Computed values

We ran DFT-PBE on PbHCl (P63/mmc) (remark: doubtful) and found that its density of states within about 0.2 eV of the Fermi level is 0.085 states/eV per atom.

Measurements on HfO2 (phase not stated) find a smallest direct gap of 5.9 eV. We ran DFT-PBEsol on cubic HfO2 and found that its calculated smallest direct gap is 3.747 eV.

When In2SbF (P-6m2) (at 4 GPa) is calculated with rev-vdW-DF2 (remark: doubtful), the density of states within about 0.2 eV of the Fermi level is 0.450 states/eV per atom.

We ran PET-OMAD-S (machine-learned potential) on ordered Si0.5Ge0.5 (P63/mmc, No. 194) and found that its shear modulus (Hill average) is 27.41 GPa, its Young's modulus (Hill average) is 73.94 GPa and its energy relative to the R-3m structure is 259.3 meV/atom.

Experiment gives SrO (Fm-3m) a smallest direct gap of 5.79 eV (NaCl structure, 2 K, at X). When rock-salt SrO (Fm-3m, No. 225) is calculated with GW (G₀W₀@PBEsol), the calculated smallest direct gap is 5.123 eV.

We ran optB88-vdW on CsRbSnCl6 (F-43m) and found that its lowest optical phonon at the zone centre (negative if imaginary) is 41.92 cm⁻¹.

We ran DFT (r2SCAN) on Al2InB2N5 (R3m, No. 160) and found that its hole mass (harmonic mean over directions) is 0.728 m_e.

When PtIr (Pm-3m, No. 221) is calculated with DFT (r2SCAN), the density of states within about 0.2 eV of the Fermi level is 1.399 states/eV per atom.

Measurements on C (Fd-3m) find a transverse speed of sound of 12.35 km/s (295 K, Voigt-Reuss-Hill average of measured elastic constants). Measurements on C (diamond, Fd-3m) find a longitudinal speed of sound of 18350 m/s (293 K) and a Debye temperature of 1850 K. We ran non-SCC DFTB (tight binding) on BC8 C and found that its longitudinal speed of sound in a polycrystal is 16.34 km/s, its transverse speed of sound in a polycrystal is 11.11 km/s and its elastic Debye temperature is 2013 K.

We ran DFT-PBEsol on SiO2 (C2/c, No. 15) (-2.25% uniaxial strain parallel to [100]) (remark: doubtful) and found that its hole mass (harmonic mean over directions) is 1.881 m_e.

We ran DFT (LDA) on CrAgF3 (I4/mcm, No. 140) (ferromagnetic) and found that its magnetic moment is 0.75 μB/atom.

In the lab, BaS (Fm-3m) shows a formation enthalpy of -460.2 kJ/mol, or -2.385 eV/atom (298.15 K). When BaS (P63/mmc, No. 194) (initially wurtzite) is calculated with DFT-PBEsol, the formation energy is -2.01 eV/atom.

When ordered TiTaSi1.5Ge0.5 (Pmm2, No. 25) (biaxially strained by +3.6% in the (001) plane) is calculated with DFT-PBEsol, the volume is 15.7 Å³/atom.

When Al4B4N7P (Pmm2, No. 25) is calculated with DFT (LDA), the electron effective mass is 0.65 m_e.

We ran DFT-PBE on Pb2SiC (Cm, No. 8) and found that its formation energy is 0.53 eV/atom.

We ran rigid-ion Morse (force field) on SnTiSr2O6 (I4/m, No. 87) (+1.6% uniaxial strain parallel to [001]) and found that its volume is 12.8 Å³/atom.